In experiments on PtTe2 (P-3m1), the volume is 24.43 Å³/atom (diffraction). r2SCAN+D4 predicts that PtTe$_{2}$ [No. 164] has an average volume per atom of 25.1 Å³ per atom.

r²SCAN gives MoErO$_{4}$ [No. 129] an average volume per atom of 13.0 Å³ per atom.

r²SCAN gives VU$_{2}$ [No. 191] an average volume per atom of 17.1 Å³ per atom.

r²SCAN gives EuCdC$_{2}$O$_{6}$ [No. 148] an average volume per atom of 12.8 Å³ per atom.

GGA-PBE predicts that WHoC$_{2}$ [No. 62] has an average volume per atom of 12.9 Å³ per atom.

r2SCAN+U gives MnReF6 [R-3] an average volume per atom of 13.9 Å³ per atom.

When V2CoO6 (C2) is measured, the volume is 11.12 Å³/atom (diffraction). r²SCAN gives α-V$_{2}$CoO$_{6}$ an average volume per atom of 11.2 Å³ per atom.

r²SCAN predicts that Li6NiN3 [Cmcm] has an average volume per atom of 10.3 Å³ per atom.